First-principles data

MgHgZn₂TeSe₃ (space group Cm, no. 8), +3% biaxial strain in (001), no Poisson relaxation | GGA-PBEsol | average electron effective mass 0.07 m0
B2Al4Sb3As3 (space group P3m1) | r²SCAN | formation energy -0.12 eV atom⁻¹
CoNi₃Al₄ (space group Pmmm, no. 47), (100)-plane biaxial strain: -1% | MACE-MPA-0 (machine-learned potential) | volume 11.8 Å³/atom
Ti₄VIn₃ (space group I4/mmm, no. 139), under uniaxial strain of +2% in the [100] direction | SG4 | DOS near EF (about ±0.2 eV) 0.631 states/eV per atom | elastic strain energy 2.158 meV per atom | stress along the uniaxial loading direction (positive for tension) 2.045 GPa
Ga₅N₂PAs₂ (space group Imm2, no. 44) | AM05 (remark: doubtful: it includes the strain energy of another functional's geometry) | formation energy -0.28 eV atom⁻¹
Zr₂O (space group P3̄m1, no. 164) | HSE | DOS near EF (about ±0.2 eV) 0.227 states/eV per atom | average Fermi velocity 7.148 10⁵ m/s
FeCo₄Ni₂ (space group R3m, no. 160) | SevenNet-0 (machine-learned potential) | minimum optical phonon frequency ω_min at the Γ point (imaginary modes negative) 46.13 1/cm
Nb₆MoOs (space group Pmmm, no. 47) | HSE | calculated VBM–CBM gap 0.00 eV
PtPd₂Au (space group P4/mmm, no. 123), +3% biaxial strain in (001), no Poisson relaxation | rMS-RPBEl | DOS near EF (about ±0.2 eV) 1.532 states/eV per atom | average Fermi velocity 2.566 10⁵ m/s | elastic strain energy 33.00 meV per atom | mean in-plane stress σ∥ (positive = tensile) 10.50 GPa
vacancy-ordered double perovskite cesium hexaiodotitanate | r²SCAN | calculated VBM–CBM gap 1.09 eV [lab value: optical gap = 1.02 eV (powder, indirect optical onset)]
LaSc₃As₄Se₄ (space group Pm, no. 6), (010)-plane biaxial strain: +0.75% | N12 | elastic strain energy 0.775 meV per atom | mean in-plane stress σ∥ (positive = tensile) 1.006 GPa
Ti₂V₃Cu (space group R3̄m, no. 166) | HSE | calculated VBM–CBM gap 0.00 eV
LiLuPdGe (space group F4̄3m, no. 216) | r²SCAN | harmonic mean of the directional hole effective masses 0.192 m0 | shear modulus (VRH average) 42.98 GPa | Young's modulus (Voigt–Reuss–Hill average) 112.9 GPa | elastic stiffness c11 131.5 GPa | elastic stiffness c12 85.75 GPa
Sc3NiCu2Al3 (space group P-62m) | r²SCAN | DOS near EF (about ±0.2 eV) 0.505 states/eV per atom
Cd₃Zn₄SSe₆ (space group Cm, no. 8), under uniaxial strain of +1.5% in the [010] direction | PET-OMat-S (machine-learned potential) | volume 25.8 Å³/atom
NiAg₄ (space group I4/mmm, no. 139) | MS0 | DOS near EF (about ±0.2 eV) 0.521 states/eV per atom